Simulation summary

formula, space group, measured, functional, volume [Å^3/atom]
magnesium tetraphosphide, "P21/c, No. 14", volume = 19.46 Å³/atom (diffraction), r²SCAN, 19.6
gallium monoxide, "P41212, No. 92", -, MACE-MPA-0 (machine-learned potential), 16.3
Ta3NbO10, "Pm, No. 6", -, BLYP, 18.0
Au3In4Bi3, P3m1, -, r²SCAN, 27.0
MgSc3Ru2, P4/mmm, -, PET-MAD-S 1.6 (machine-learned potential), 18.9
Na6CdGe2, "C2/m, No. 12", -, PET-OMat-S (machine-learned potential), 27.2
Ti4Mn4Co4SnGe3, "P-43m, No. 215", -, PBEsol, 12.2
Ta3NbRu2, "Amm2, No. 38", -, r²SCAN, 16.5
Hf4NiSi, "P4/mcc, No. 124", -, r²SCAN, 18.2
CrMoRu6Al4, "Amm2, No. 38", -, MACE-MPA-0 (machine-learned potential), 13.8
BaLa2Co, "P-3m1, No. 164", -, r²SCAN, 37.0
RbAlBiH, "P3m1, No. 156", -, MACE-MPA-0 (machine-learned potential), 28.8
ZrAuCu, P-6m2, -, r²SCAN, 16.9
Sr2ScBiO6, "R-3, No. 148", -, PBEsol, 13.8
SrPbO2, P4/mmm, -, SCAN, 17.4
Sc4FeRh3, "I4/mmm, No. 139", -, r²SCAN, 16.1
Au4Cu2Zn3, "C2/m, No. 12", -, PET-OMAD-S (machine-learned potential), 14.6
MgRh4Zn3, R-3m, -, PET-MAD-S 1.6 (machine-learned potential), 13.6
CaRu4Ge6, "I-42m, No. 121", -, MACE-MPA-0 (machine-learned potential), 18.1
Ga4PBi2Sb, P-42m, -, r²SCAN, 27.9
CsH2I, "Pmmn, No. 59", -, LDA, 27.0
VMoN2, P-6m2, -, PET-OMAD-S (machine-learned potential), 9.1
IrAl3, "Cmcm, No. 63", -, PBEsol, 15.0
Rb2NaRhBr6, P-3m1, -, r²SCAN, 33.3